Calculated properties

[PBE] SnC3O8 (C2/m, no. 12) (remark: doubtful): formation enthalpy = 0.2 eV/atom
[SCAN] SnCdO2 (P4mm): conduction-band effective mass = 0.38 m_e
[PBE] Hf2SiGe (Pmma, no. 51): density of states N(E) averaged over approximately EF ± 0.2 eV = 0.334 states/eV per atom
[SevenNet-0+D3(BJ) (machine-learned potential)] GeSiN2O (Cc, no. 9), Cc atomic arrangement with 71% mixed pairs: average volume per atom = 13 A^3/atom
[r2SCAN] Y2Sc2AlInAs6 (P2/m, no. 10): calculated band gap Eg = 0.0 eV
[PET-MAD-S 1.6 (machine-learned potential)] In2B2P3As (Pmm2, no. 25) (remark: without LO-TO splitting): top zone-centre optical mode = 648 1/cm
[PBE] Ag (Fm-3m): average volume per atom = 18 A^3/atom; vs measured: volume = 16.87 Å³/atom (diffraction)
[vdW-DF-cx] AlCu (P4/mmm, no. 123): minimum optical phonon frequency ω_min at the Γ point (imaginary modes negative) = 231.3 1/cm
[PET-OMat-S (machine-learned potential)] tetragonal WO3 (P4/nmm, no. 129) (remark: doubtful): average volume per atom = 14 A^3/atom; vs measured: volume = 13.83 Å³/atom (diffraction)
[PBE+D3(BJ)] ZrSeTe (P-6m2, no. 187): density = 6.180 g cm⁻³, mean nearest-neighbor separation = 2.806 Å, length of lattice vector a = 3.747 Å, lattice parameter c = 13.16 Å, average nearest-neighbor distance at the 6-coordinate Zr site = 2.806 Å
[GW (G₀W₀@PBE)] GaAl3As4 (Amm2, no. 38), uniaxial strain ε = +3% along [100]: calculated smallest direct gap = 1.641 eV; vs measured: unstrained Ga0.25Al0.75As (alloy, F-43m): smallest direct gap = 2.42 eV (300 K, Schottky barrier photoresponse)
[PBEsol] BaTaO3 (P63/mmc, no. 194): average volume per atom = 14 A^3/atom
[PBE] HfTiSi4 (Amm2, no. 38), -1% (010) biaxial strain: longest center-to-vertex distance in the Si coordination polyhedron = 2.797 Å, out-of-plane strain normal to (010) = 0.728 %
[PBEsol] NaMnAs (P4/nmm, no. 129), +1.2% (110) biaxial strain: calculated band gap Eg = 0.2 eV
[PBE] ferroselite (FeSe2), uniaxial strain ε = +2.4% along [010] (remark: doubtful): average volume per atom = 17 A^3/atom; vs measured: unstrained FeSe2 (Pnnm): volume = 16.58 Å³/atom (diffraction)
[revTPSS] RuCoNi (Cm): average volume per atom = 12 A^3/atom